Calculated properties

crystal  symmetry  system  theory  remark  result  expt.
Lu2SiSe  P4/mmm, tetragonal  -  MS2  -  calculated bandgap energy 0.0 eV  -
TiCo2Ge  Fm-3m  on the lattice of TiCo2Si  r2SCAN  -  softest optical mode frequency at q = 0 (negative if unstable) 241.5 cm^-1  -
CsBr  P63/mmc, hexagonal  initial structure: P63/mmc  HSE06  -  calculated smallest valence-to-conduction band gap at the same k-point 5.026 eV  CsBr (Pm-3m): band gap 7.3 eV
tetragonal perovskite SrHfO3  -  -  PBEsol  without LO-TO splitting  ω_max(Γ) 817 cm^-1  -
PtAg3  Pm-3m  +2% uniaxial strain along [111]  MS-PBEl  -  density of states within about 0.2 eV of the Fermi energy 0.323 states/eV per atom; average electron speed at the Fermi level 8.586 10⁵ m/s; E(ε) − E(0) 2.684 meV/atom; stress along the uniaxial loading direction (positive for tension) 2.906 GPa  -
B3N2P  I-4m2, tetragonal  ε = -2.4% along [110], all other strain components zero  r2SCAN  -  E(ε) − E(0) 8.266 meV/atom; stress along the uniaxial loading direction (positive for tension) -13.97 GPa  -
BaBi2ZrO6  R-3, rhombohedral  -  M11-L  -  calculated smallest valence-to-conduction band gap at the same k-point 2.997 eV  -
TiMo4Al3  I4/mmm  -  HSE06  -  density of states within about 0.2 eV of the Fermi energy 0.426 states/eV per atom  -
Na6H4IBr  C2/m  -  HSE06  -  heat of formation -0.6 eV per atom  -
LiAgGa2S4  I-4, tetragonal  in the unit cell of LiAgGa2Se4  r2SCAN+SOC  -  calculated bandgap energy 1.9 eV  -
Al4P3As  P-4m2  +1% biaxial strain in the (001) plane  MACE-MPA-0 (machine-learned potential)  -  V/N 21 Å^3/atom  -
Ru2C  Pnnm, orthorhombic  -  OFR2  -  heat of formation 0.3 eV per atom  -